Sr2SiS4 (P2_1/m, monoclinic) by r2SCAN+rVV10 => calculated band gap E_g 3.35 eV; vs measured: optical gap = 4.35 eV (roughly, the onset of absorption, at an unstated temperature, by diffuse reflectance, on a powder)
CaS2O7 (P2_1/c, monoclinic) by HSE06 => calculated band gap E_g 7.75 eV
BiNdO2Br2 (P4mm, tetragonal) by HSE06 (remark: 4f levels left out) => calculated band gap E_g 3.14 eV
Be3ZnTe4 (P-43m, cubic) by G0W0 with spin-orbit coupling => calculated band gap E_g 2.87 eV
Fe3MnBi4O12 (P1, triclinic) by HSE06 => calculated band gap E_g 2.61 eV
Ca4N2S (I41/amd) by r2SCAN+rVV10 => calculated band gap E_g 1.60 eV
GaScO3 (R-3, rhombohedral) by HSE06 => calculated band gap E_g 6.20 eV
YAlO3 (Pnma) by HSE06 => calculated band gap E_g 7.37 eV